PBE run on MnCu2In (space group Fm-3m) finished: near-Fermi-level density of states (DOS, window half-width ≈ 0.2 eV) = 0.360 states/eV per atom, average Fermi velocity = 7.552 10⁵ m/s, degree of spin polarisation around E_F = -13.49 %, largest atomic spin magnetic moment = 3.656 Bohr magnetons
HSE06@PBE run on yttrium niobate (space group P2_1), uniaxial strain ε = +2.25% along [001] finished: theoretical E_g^dir = 5.020 eV [measured: unstrained YNbO4 (C2/c): band gap = 4.1 eV]
rSCAN run on lanthanum yttrium oxide (space group P3m1) finished: theoretical E_g^dir = 4.870 eV
PBE run on Co4HfZrSi4 (space group Cmmm), at 10 GPa finished: near-Fermi-level density of states (DOS, window half-width ≈ 0.2 eV) = 0.484 states/eV per atom
PET-MAD-S 1.6 (machine-learned potential) run on open-framework Si (Si24) (space group Cmcm), at 6 GPa finished: atomic volume = 20.4 Å³/atom [measured: Si (Fd-3m) at ambient pressure: volume = 20.02 Å³/atom (298 K, diffraction)]
r2SCAN run on Ga3LaPd2 (space group P6/mmm), biaxially strained by +2.4% in the (10-10) plane finished: atomic volume = 18.9 Å³/atom [measured: unstrained Ga3LaPd2 (P6/mmm): volume = 18.29 Å³/atom (diffraction)]
PBEsol run on Os3Pb2Sm (space group P6/mmm), P = 3 GPa finished: near-Fermi-level density of states (DOS, window half-width ≈ 0.2 eV) = 2.852 states/eV per atom, degree of spin polarisation around E_F = 59.98 %, largest atomic spin magnetic moment = 5.417 Bohr magnetons
PW91 run on ordered Sn2.25Ge0.75O4 (space group C222), in the Sn9Pb3O16 lattice (remark: doubtful) finished: reciprocal of the direction-averaged inverse hole effective mass = 1.659 mₑ
PBE run on MgO3SnZn (space group P3m1) finished: atomic volume = 15.0 Å³/atom
r2SCAN run on PdTe2, sheet finished: lowest optical-branch frequency at the BZ center (negative for an imaginary mode) = 66.02 cm⁻¹
MACE-MPA-0+D3(BJ) (machine-learned potential) run on Hf2KLaO6 (space group Pmm2) finished: bulk modulus B_0 = 154 GPa
PBE run on tantalum carbide (space group P6_3/mmc), wurtzite-type initial configuration (remark: doubtful: it includes the strain energy of another functional's geometry) finished: energy relative to the rock-salt phase = 177.3 meV atom⁻¹
PBEsol run on BaSrZrTiO6 (space group F-43m), at 5 GPa finished: atomic volume = 12.9 Å³/atom
PBE run on CaO6Sn2Sr (space group P4/mmm) (remark: doubtful) finished: reciprocal of the direction-averaged inverse hole effective mass = 1.034 mₑ
PBEsol run on Cu3Au-type Pt3V finished: density = 18.25 g/cm³, mean distance to the closest neighbouring atom = 2.735 Å, a = 3.868 Å, average distance from the V site to its 12 nearest neighbors = 2.735 Å [measured: a = 3.879 Å (diffraction)]
PBEsol run on ordered Al0.25In0.75N (space group Cm) finished: theoretical bandgap energy = 0.37 eV
PBE run on CGeSi2 (space group Pmn2_1), biaxially strained by +0.75% in the (001) plane finished: near-Fermi-level density of states (DOS, window half-width ≈ 0.2 eV) = 0.122 states/eV per atom
PBEsol run on HfW2TiO8 (space group Pm) finished: near-Fermi-level density of states (DOS, window half-width ≈ 0.4 eV) = 0.376 states/eV per atom
PBE+D3(BJ) run on HfO8Ti2Zr (space group Pmm2) finished: atomic volume = 10.5 Å³/atom
LDA run on ClHNa2 (space group R-3m), biaxially strained by +2% in the (0001) plane finished: theoretical E_g^dir = 3.714 eV
rev-vdW-DF2 run on SSeSn, free-standing 2D crystal (remark: without LO-TO splitting) finished: maximum zone-center phonon frequency (no LO-TO splitting) = 311 cm⁻¹
GFN1-xTB (tight binding) run on ordered Si0.5Ge0.5 (space group C2/m), biaxially strained by -1.5% in the (100) plane finished: strain energy = 5.000 meV atom⁻¹, average in-plane normal stress (+ tensile, − compressive) = -2.332 GPa
MACE-MPA-0+D3(BJ) (machine-learned potential) run on LaNb2O8Sc (space group C2) finished: formation energy from the elements = -3.21 eV per atom
r2SCAN+rVV10 run on rock-salt titanium nitride (space group Fm-3m), biaxially strained by +1.5% in the (001) plane (remark: without LO-TO splitting) finished: maximum zone-center phonon frequency (no LO-TO splitting) = 546 cm⁻¹
PBE run on GeSi3 (space group P-4m2), +3% biaxial strain in the (100) plane finished: lowest optical-branch frequency at the BZ center (negative for an imaginary mode) = 129.9 cm⁻¹
PBEsol run on iron diantimonide (space group Pnnm) finished: largest Sb–ligand distance in the first coordination shell = 2.550 Å
PBE run on SnPt2SSe5, sheet, +1% uniaxial strain in its plane, at right angles to a shortest lattice vector finished: in-plane transverse strain = -0.203 %
PBE run on rock-salt lithium bromide finished: reciprocal of the direction-averaged inverse hole effective mass = 1.070 mₑ
optB88-vdW run on YSc2InN4 (space group I4/mmm), +2.25% uniaxial strain along [100] finished: lowest optical-branch frequency at the BZ center (negative for an imaginary mode) = -58.03 cm⁻¹
PBE run on SnGe2O6 (space group C2), -2.4% biaxial strain in the (001) plane (remark: doubtful) finished: reciprocal of the direction-averaged inverse hole effective mass = 4.158 mₑ
PBE+U run on GdHo2NiOs (space group C2/m) finished: atomic volume = 23.4 Å³/atom
PBEsol run on ordered Ta0.5Nb0.5Ru (space group P4mm) finished: lowest optical-branch frequency at the BZ center (negative for an imaginary mode) = 26.66 cm⁻¹